Computed values

Within OFR2, AgRu₂W (space group Ama2, No. 40) is found to have a volume of 14.5 Å³ per atom.
Within r2SCAN+D3(BJ)-ATM, CdI2-type titanium ditelluride (applied [11̄00]–[112̄0] shear of +3%) is found to have a computed band gap of 0.00 eV. As measured, unstrained TiTe2 (P-3m1) has a band gap of 0 eV (metallic, no gap).
AlRhPdTa (space group I4/mmm, No. 139) was studied in hybrid DFT (HSE06), where its volume equals 14.6 Å³ per atom.
Within DFT (r2SCAN), ZnSc₂GeO₆ (space group R3, No. 146) is found to have a hole mass (harmonic mean over directions) of 1.573 m_e.
Within hybrid DFT (HSE06), gadolinium pyrosilicate (space group C2/m, No. 12) (at 20 GPa) is found to have a lowest optical phonon at the zone centre (negative if imaginary) of 65.69 cm⁻¹.
HfWRuC (space group P-6m2) was studied in DFT (LDA), where its volume equals 13.3 Å³ per atom.
Within DFT (r2SCAN), Cu₄NbZn (space group F4̄3m, No. 216) is found to have a formation energy of 0.09 eV per atom.
Within PET-OMAD-S (machine-learned potential), β-molybdenum disilicide (applied [11̄00]–[0001] shear of +1.8%) is found to have an energy relative to the unstrained cell of 1.650 meV/atom and a shear stress of 2.253 GPa.
Within MACE-MPA-0 (machine-learned potential), SnHgAu₂Te₄ (space group I4̄2m, No. 121) is found to have a shear modulus (Hill average) of 9.04 GPa, a Young's modulus (Hill average) of 25.17 GPa, an elastic constant C11 of 45.72 GPa, an elastic constant C12 of 36.86 GPa, an elastic constant C13 of 34.82 GPa and an elastic constant C33 of 45.42 GPa.
Within HLE17, ZnCdMg₂O₄ (space group P4mm, No. 99) ((001)-plane biaxial strain: -4.5%) is found to have a computed band gap of 1.30 eV.
Within DFT (r2SCAN), ZnMgSi (space group P6̄2m, No. 189) is found to have a resistivity from phonons at 300 K (in the basal plane) of 20.71 μΩ cm, a resistivity from phonons at 300 K (along c) of 10.34 μΩ cm, an electron-phonon coupling constant λ of 0.534 and an electrons' mean free path at 300 K of 8.966 nm.
AlCu₂Y₃ (space group P4/mmm, No. 123) was studied in DFT (r2SCAN), where its density equals 5.362 g/cm³, its mean distance to the nearest neighbour equals 3.013 Å, its lattice constant a equals 3.487 Å, its lattice constant c equals 10.72 Å and its mean distance from the Cu site to its 8 nearest neighbours equals 3.009 Å.